First-principles data

1. orthorhombic ZnAgF3 (#62), fixed NaZnF3 cell: PBE0@PBE computed E_g 4.28 eV
2. monoclinic NiCoRu2Si8 (#12): DFT-LDA computed E_g 0.00 eV
3. monoclinic Al2Mg3N4 (#15), biaxially strained by -0.75% in the (010) plane: HSE06@PBE computed E_g 4.10 eV
4. trigonal MoHfSi (#156): r²SCAN computed E_g 0.00 eV
5. orthorhombic V2Zn3O8 (#64), biaxially strained by +0.8% in the (100) plane: r²SCAN computed E_g 3.04 eV; vs measured: unstrained V2Zn3O8 (Cmce): band gap = 2.96 eV (powder, UV-vis absorption edge with integrating sphere)
6. In6N5Sb (Cm): r²SCAN computed E_g 0.00 eV
7. rhombohedral HfCaO2F2 (#160): HSE06@PBE computed E_g 7.53 eV
8. hexagonal ReMo2TiTe8 (#187), at 2 GPa: rev-vdW-DF2 computed E_g 0.00 eV
9. monoclinic ordered BiSbSe1.5S0.5Te (#8): PBE+D3(BJ) computed E_g 0.48 eV
10. rhombohedral Cr3TaSi4 (#146): GGA-PBE computed E_g 0.00 eV
11. tetragonal ZnSnO2 (#99): HSE06@PBE computed E_g 2.17 eV
12. PdCo2RuGe2 (P-6m2): BLYP computed E_g 0.00 eV